How well do first-principles methods describe MnTe2 (Pa-3)?

### Bulk modulus
| source | value | notes |
|---|---|---|
| PET-OMat-S (machine-learned potential) | 63.3 GPa | calculated |
| DFT-PBE | 46.82 GPa | calculated |
| expt. | 34.6 GPa | high-pressure neutron powder diffraction |
| expt. | 32.4 GPa | pyrite |

### Density
| source | value | notes |
|---|---|---|
| DFT-PBE | 6.909 g/cm³ | calculated |
| rev-vdW-DF2 | 7.168 g/cm³ | calculated |
| expt. | 6.15 g/cm³ | from lattice constant |

### Volume
| source | value | notes |
|---|---|---|
| DFT-PBE | 24.85 Å³/atom | calculated |
| PET-OMat-S (machine-learned potential) | 21.45 Å³/atom | calculated |
| MACE-MPA-0 (machine-learned potential) | 25.01 Å³/atom | calculated |
| rev-vdW-DF2 | 23.95 Å³/atom | calculated |
| expt. | 27.89 Å³/atom | diffraction |

### Formation energy
| source | value | notes |
|---|---|---|
| MACE-MPA-0 (machine-learned potential) | -0.189 eV/atom | calculated |
| DFT-PBEsol | -0.117 eV/atom | calculated |
| DFT-PBE | -0.113 eV/atom | calculated |
| rev-vdW-DF2 | -0.099 eV/atom | calculated |
| SevenNet-l3i5 (machine-learned potential) | -0.162 eV/atom | calculated |
| PET-OMat-S (machine-learned potential) | -0.189 eV/atom | calculated |
| expt. | -125.6 kJ/mol, or -0.4339 eV/atom | formation enthalpy |
| expt. | -30 kcal/mol, or -0.434 eV/atom | formation enthalpy, 298 K |
| expt. | -124.7 kJ/mol, or -0.4308 eV/atom | formation enthalpy, powder, 298 K, EMF with liquid electrolyte |
| expt. | -125 kJ/mol, or -0.431 eV per atom | formation enthalpy, at 298 K, from electromotive forces at 300–450 K |

### Lattice constant a
| source | value | notes |
|---|---|---|
| rev-vdW-DF2 | 6.599 Å | calculated |
| DFT-PBE | 6.681 Å | calculated |
| expt. | 6.951 Å | single crystal, single-crystal X-ray diffraction |